Calculated properties

Within HSE06, trigonal silver aluminum selenide (11-20) (P3m1) (5.6 Å thick film) is found to have a computed min. direct gap of 2.500 eV. In experiments on bulk AgAlSe2 (I-42d), the band gap is 2.55 eV.
A sheet of monoclinic HfTeSe4 (C2/m) (thickness 1 layer) was studied in r²SCAN+D3(BJ), where its computed min. direct gap equals 1.238 eV.
Within PBEsol+D3, rhombohedral BaLaNO (11-20) (R3m) (11.3 Å thick film) is found to have a computed min. direct gap of 1.146 eV.
A sheet of monoclinic InGa2TeSe2 (Cm) (thickness 1 layer) was studied in PBE0@PBE, where its computed min. direct gap equals 2.670 eV.
Cs2Tl3Cl5 (C2/m) was studied in HSEsol, where its computed min. direct gap equals 3.887 eV.
Within HSE12, antifluorite potassium polonide (111) (14.3 Å thick film) is found to have a computed min. direct gap of 2.574 eV.
Within HSEsol, a (001) film of MgZrN2 (~11 Å slab cut parallel to {11-20} of the hexagonal parent structure, with Ca occupying the outermost Mg sites) is found to have a computed min. direct gap of 2.163 eV.
Within HSE12, the (11-20) surface of BeCd3S2Te2 (R3m) (8.4 Å film) is found to have a computed min. direct gap of 2.683 eV.